DFT results

BeCu2SnTe4 (I-4) | HISS+SOC | volume per atom: 27.0 A^3/atom
Li2 Mg2 P4 Sr3 (P-3m1) | r2SCAN+SOC | volume per atom: 22.7 A^3/atom
alpha-diplatinum silicide | AM05 | volume per atom: 15.2 A^3/atom; vs measured: volume = 15.49 Å³/atom (diffraction)
Cd1 O2 Te3 Zn4 (R3m) | DFT (PBEsol) | volume per atom: 21.9 A^3/atom
Ag2 Al2 Mg1 (C2/m), under biaxial strain of +1.2% in the (001) plane | PET-MAD-S 1.6 (machine-learned potential) | volume per atom: 17.6 A^3/atom
Pt3Cd (Pm-3m), +1.6% biaxial strain in the (001) plane | r2SCAN+SOC | volume per atom: 16.2 A^3/atom
Cr1 Mo1 Ni8 (P4/m) | DFT (PBEsol) | volume per atom: 10.8 A^3/atom
chalcopyrite InGaP2 | DFT-LDA | volume per atom: 22.2 A^3/atom
Pb2 Ru1 (I4/mcm), at a pressure of 3 GPa | HSE06 hybrid DFT | volume per atom: 20.8 A^3/atom
Al2 Ru3 Sn1 (P-3m1) | MACE-MPA-0 (machine-learned potential) | volume per atom: 14.7 A^3/atom
Ag1 Ga1 Zn2 (R3m) | DFT-LDA | volume per atom: 15.1 A^3/atom
BaSrFe2Rh2P4 (C222) | r2SCAN meta-GGA | volume per atom: 18.3 A^3/atom